DFT-r2SCAN predicts that V4SrBaN8 (space group P-31m, trigonal) has a cell volume per atom of 14.8 Å^3/atom.
r2SCAN+U gives Mo2FeAgO8 (space group P2/c, monoclinic) a cell volume per atom of 11.9 Å^3/atom.
DFT-r2SCAN predicts that Ag2SiF6 (space group C2/m, monoclinic) has a cell volume per atom of 13.0 Å^3/atom.
HSE06+D3 predicts that Sb2Se2S (space group R-3m, rhombohedral) has a cell volume per atom of 24.5 Å^3/atom.
PBE0 predicts that PbCaO3 (space group Pnma, orthorhombic) has a cell volume per atom of 13.5 Å^3/atom.
DFT-HSE06 predicts that CuRbTe3 (space group P-1, triclinic) has a cell volume per atom of 34.0 Å^3/atom.
r2SCAN+U predicts that NiMn2V3P6O24 (space group R3, rhombohedral) has a cell volume per atom of 12.1 Å^3/atom.
DFT-r2SCAN predicts that TaNb4Se2S2 (space group C2/m) has a cell volume per atom of 18.0 Å^3/atom.
DFT-r2SCAN predicts that PmZn3 (space group P63/mmc) has a cell volume per atom of 19.5 Å^3/atom.
DFT-r2SCAN gives A15 Nb3Sn (space group Pm-3n) a cell volume per atom of 18.7 Å^3/atom. Experiment gives Nb3Sn (Pm-3n) a volume of 18.33 Å³/atom (diffraction).
DFT-r2SCAN predicts that Nb2Sr2O7 (space group C2/m, monoclinic) has a cell volume per atom of 17.8 Å^3/atom. As measured, Nb2Sr2O7 (Cmc21) has a volume of 13.58 Å³/atom (diffraction).
r2SCAN+rVV10 gives Ag2SbSe3 (space group Pnma, orthorhombic) a cell volume per atom of 22.5 Å^3/atom.
DFT-r2SCAN predicts that Cr2MnS4 (space group C2/m, monoclinic) has a cell volume per atom of 17.4 Å^3/atom. When Cr2MnS4 (Fd-3m) is measured, the volume is 18.45 Å³/atom (diffraction).
DFT-HSE06 gives AgAlTe2 (space group I-42d) a cell volume per atom of 30.8 Å^3/atom. Measurements on it find a volume of 29.31 Å³/atom (diffraction).
DFT-HSE06 gives ilmenite BiNaO3 (space group R-3, rhombohedral) a cell volume per atom of 14.4 Å^3/atom. As measured, it has a volume of 14.31 Å³/atom (diffraction).
DFT-r2SCAN gives MnBiS2Cl (space group Pnma, orthorhombic) a cell volume per atom of 22.6 Å^3/atom. When it is measured, the volume is 22.68 Å³/atom (diffraction).